Calculated properties

Task: estimate the r2SCAN+rVV10 result for CuPdTe₃ [No. 164].
Answer: cell volume per atom 24.2 Å³/atom

Q: What does revTPSS give for ScNiCuGa [No. 216]?
A: The cell volume per atom is 13.7 Å³/atom.

Q: What does r²SCAN give for Zn₃MoO₆ [No. 146]?
A: The density is 4.99 g/cm^3, the E_compound − E_competing phases is 177 meV per atom and the cohesive energy is 4.38 eV atom⁻¹.

Q: What does r²SCAN give for BaMnNi₃ZnGaGeAs [No. 129]?
A: The cell volume per atom is 17.3 Å³/atom.

Q: What does r²SCAN give for the (310) surface of Cs4SiTe4 [P-43m]?
A: The surface energy σ is 0.06 J/m².

Task: estimate the r²SCAN result for Ti₂MoN₄ [No. 38].
Answer: E_f -1.32 eV atom⁻¹

Task: estimate the r²SCAN result for CrHf₃N₅ [No. 63].
Answer: net magnetic moment μ 0.00 μB/atom

Q: What does r²SCAN give for α-Mg₂C₃?
A: The net magnetic moment μ is 0.00 μB/atom.

Task: estimate the r2SCAN+rVV10 result for SrAgSb [No. 194].
Answer: B0 50 GPa

Task: estimate the r2SCAN+rVV10 result for CuInO(AsO₄) [No. 2].
Answer: cell volume per atom 12.1 Å³/atom

Task: estimate the r2SCAN+U result for Ho₂Cr₂O₇ [No. 88].
Answer: B0 216 GPa

Q: What does r²SCAN give for the (10-10) surface of Mn2Fe3Ge [P63/mmc]?
A: The work function Φ is 4.31 eV.

Task: estimate the r²SCAN result for Na2Be2Ni7ScAl12O36 [P1].
Answer: E_f -2.42 eV atom⁻¹

Q: What does r2SCAN+rVV10 give for ZnSbCl₇ [No. 14]?
A: The net magnetic moment μ is 0.00 μB/atom.

Q: What does r2SCAN+rVV10 give for Fe2ScSbS5 [P-1]?
A: The density is 3.81 g/cm^3, the E_compound − E_competing phases is 38 meV per atom, the cohesive energy is 4.50 eV atom⁻¹ and the electronic DOS g(EF) is 0.16 per eV per atom.

Q: What does r²SCAN give for Nb6WBi [I4/mmm]?
A: The density is 10.75 g/cm^3, the E_compound − E_competing phases is 112 meV per atom, the cohesive energy is 6.03 eV atom⁻¹ and the electronic DOS g(EF) is 0.60 per eV per atom.

Q: What does r2SCAN+rVV10 give for NiCoMnMo₄B₇N₇Se₂S₆Cl₆ [No. 143]?
A: The cell volume per atom is 16.4 Å³/atom.

Task: estimate the r²SCAN result for LaNiB [P4/nmm].
Answer: calculated band-gap energy 0.00 eV

Q: What does PBEsol+DMFT at 600 K with a fixed double counting give for LuNiGa2S5 [P3m1] (double counting: fixed, bands: pbesol, kelvin: 600)?
A: The DMFT magnetic-ion character of the band-edge states (lesser of the two edge values, 0 if there is no gap or a broad band defines it) is 0.00 %.

Q: What does HSE06 fit to orders give for CoF₃ [No. 12] (transition: Néel)?
A: The mean-field T_N from exchange constants fitted to magnetic orderings in HSE06 is 544 K, the Weiss temperature θ from exchange constants fitted to HSE06 spin-configuration energies is -567 K, the spin-wave bandwidth (HSE06, total-energy mapping) is 72 meV and the spin-wave velocity vsw from exchange constants fitted to magnetic orders in HSE06 is 23.3 km s⁻¹.

Task: estimate the r2SCAN+U+rVV10 result for CuCoO(AsO4) [P-1].
Answer: E_f -1.18 eV atom⁻¹

Task: estimate the r2SCAN+U result for Mg2VO3 [Pmma].
Answer: B0 172 GPa

Q: What does r2SCAN+U give for γ-Fe₂WO₆?
A: The cell volume per atom is 10.8 Å³/atom.
Experimentally, it has a volume of 10.59 Å³/atom (diffraction).

Q: What does HSE give for Ba₂TaV₃O₃F₁₈ [No. 155] (no spin)?
A: The cell volume per atom is 43.8 Å³/atom.

Task: estimate the r²SCAN result for Ca₂Co₃RuGa₃Ge [No. 25].
Answer: density 6.22 g/cm^3, E_compound − E_competing phases 138 meV per atom, cohesive energy 3.98 eV atom⁻¹ and electronic DOS g(EF) 0.40 per eV per atom

Q: What does r2SCAN+rVV10 give for CuAl₂Sn₂P₅ [No. 5]?
A: The density is 3.93 g/cm^3, the E_compound − E_competing phases is 9 meV per atom and the cohesive energy is 3.98 eV atom⁻¹.

Task: estimate the r²SCAN result for Lu₂RuO₅ [No. 8] (remark: the magnetic order is undecided).
Answer: maximum on-site magnetic moment 1.18 Bohr magnetons, magnetization 0.01 T and magnitude of the spin polarization at the Fermi level 8 %

Q: What does r²SCAN give for the (0001) surface of Ta4MnC3 [P63/mmc]?
A: The surface energy σ is 1.77 J/m².

Task: estimate the r2SCAN+rVV10 result for Sc₂S₃ [No. 166].
Answer: E_f -2.14 eV atom⁻¹
As measured, Sc2S3 (Fddd) has a formation enthalpy of -1171.5 kJ/mol (298 K).

Q: What does HSE give for tetragonal Lu₂Ge₂O₇?
A: The calculated band-gap energy is 5.56 eV.

Q: What does r²SCAN give for Nb₆C [No. 12]?
A: The calculated band-gap energy is 0.00 eV.

Task: estimate the PET-MAD, harmonic, on a structure that the potential relaxed and DFT didn't result for HfNb2O7 [C2/c].
Answer: MLIP-predicted lowest ω_opt(Γ) (< 0 if imaginary) 97 cm⁻¹, ML-potential frequency of the top Gamma-point phonon excluding the LO shift 893 cm⁻¹, lowest vibrational wavenumber among modes that double the unit cell (machine-learned force field, negative when imaginary) 36 cm⁻¹, imaginary soft-mode frequency from an ML potential (most negative value, 0 if none) 0 cm⁻¹, maximum phonon frequency (machine-learning potential) 910 cm⁻¹ and ⟨ωph⟩ (ML potential) 358 cm⁻¹